Calculated properties

When AuCuSn2 in P3m1 (-3.6% biaxial strain in the (0001) plane, other dimensions held) is calculated with GGA-PBEsol, the N(E) within ~0.4 eV of E$_F$ is 0.310 states/eV per atom, the E(ε) − E(0) is 40.37 meV per atom and the half-trace of the in-plane stress tensor (compression negative) is -9.270 GPa. When monoclinic Ta$_3$PdSi$_4$ in Pm is calculated with GGA-PBEsol, the cell volume per atom is 15.0 Å3/atom. We ran LDA on monoclinic ordered TiSnS$_{2.5}$Se$_{1.5}$ in Pm ([100] axis strained uniaxially by -0.8%) and found that its N(E) within ~0.4 eV of E$_F$ is 0.297 states/eV per atom. We ran r²SCAN on cubic calcium hexaboride (CaB$_6$) in Pm-3m (lattice fixed to that of LaB$_6$) and found that its bulk modulus B is 149 GPa. As measured, unstrained CaB6 (Pm-3m) has a bulk modulus of 170 GPa (powder, synchrotron XRD in a diamond anvil cell at room temperature). We ran PBE+SOC on tetragonal calcium titanate (CaTiO$_3$) in P4mm (lattice fixed to that of PbTiO$_3$) (remark: doubtful) and found that its harmonic mean of the directional hole effective masses is 1.481 m0. When trigonal ordered W$_{0.5}$Mo$_{0.5}$Al$_5$ in P312 ((0001) biaxial strain, ε = -1%) is calculated with MACE-MPA-0 (machine-learned potential), the E(ε) − E(0) is 2.706 meV per atom and the half-trace of the in-plane stress tensor (compression negative) is -2.934 GPa. We ran GGA-PBEsol on orthorhombic Sn$_2$TiSiO$_8$ in Cmm2 (remark: without LO-TO splitting) and found that its highest phonon wavenumber at q = 0 (without LO–TO splitting) is 794 cm⁻¹. We ran SevenNet-l3i5 (machine-learned potential) on Li2FeTe2 in P-4m2 (+1% biaxial strain in the (001) plane, other dimensions held) (remark: not the ground state) and found that its E(ε) − E(0) is 0.927 meV per atom and its half-trace of the in-plane stress tensor (compression negative) is 0.572 GPa. When monoclinic CdSnGe$_2$O$_7$ in C2 ([100] axis strained uniaxially by -1%) is calculated with LAK, the harmonic mean of the directional hole effective masses is 2.352 m0. We ran GGA-PBE on monoclinic Y$_2$InVO$_7$ in Cm and found that its cell volume per atom is 15.9 Å3/atom. We ran HSE06@PBE on trigonal Ga$_6$PAs$_5$ in P3m1 and found that its calculated direct gap E$_g$,dir is 1.665 eV. When copper (Cu) ([111] axis strained uniaxially by +1.6%) is calculated with EAM (force field), the cell volume per atom is 11.9 Å3/atom. When unstrained Cu (Fm-3m) is measured, the volume is 11.50 Å³/atom (diffraction). When hexagonal ordered InGa$_{0.5}$Al$_{0.5}$O$_3$ in P-6m2 ((11-20) biaxial strain, ε = +1%) is calculated with LDA (remark: doubtful), the harmonic mean of the directional hole effective masses is 1.857 m0. We ran MACE-MPA-0 (machine-learned potential) on monoclinic CuGaAsCl in Cc ([010] axis strained uniaxially by +0.75%) and found that its cell volume per atom is 24.1 Å3/atom. We ran GGA-PBEsol on Mg3SnO4 in Pm-3m and found that its cell volume per atom is 11.7 Å3/atom. We ran PET-OMat-S (machine-learned potential) on tetragonal CoCu in P4/nmm and found that its cell volume per atom is 11.3 Å3/atom. We ran SevenNet-0 (machine-learned potential) on rhombohedral zinc zirconate (ZnZrO$_3$) in R3c and found that its lowest Γ-point phonon frequency excluding acoustic modes (imaginary reported as negative) is 80.18 cm⁻¹. We ran PET-OMAD-S+D3(BJ) (machine-learned potential) on O1-NiO2 in P-3m1 (+1.5% biaxial strain in the (0001) plane, other dimensions held) and found that its E(ε) − E(0) is 5.596 meV per atom and its half-trace of the in-plane stress tensor (compression negative) is 5.971 GPa. We ran MACE-MPA-0 (machine-learned potential) on cubic tellurium (Te) in Pm-3m ((110) biaxial strain, ε = +0.75%) and found that its cell volume per atom is 32.8 Å3/atom. Experiment gives unstrained Te (P3221) a volume of 33.77 Å³/atom (diffraction). We ran LDA on a sheet of WSeTe (remark: doubtful) and found that its ionization energy is 5.74 eV. We ran r²SCAN on monoclinic HgP$_2$ in P2$_1$/c and found that its mean bond length between the Hg site and its 4 nearest neighbours is 2.575 Å. We ran GGA-PBE on orthorhombic Y$_3$Mn$_2$Sn$_2$ in Pbcm and found that its a-axis lattice constant is 6.000 Å, its lattice parameter b is 8.122 Å and its c is 13.63 Å. When MgCd in P3m1 (+4.5% biaxial strain in the (0001) plane) is calculated with GGA-PBE (remark: doubtful), the E(ε) − E(0) is 14.41 meV per atom. When CoPdSi2 in P21 (+2% biaxial strain in the (001) plane) is calculated with GGA-PBEsol, the N(E) within ~0.2 eV of E$_F$ is 0.425 states/eV per atom, the E(ε) − E(0) is 6.842 meV per atom and the half-trace of the in-plane stress tensor (compression negative) is 4.421 GPa.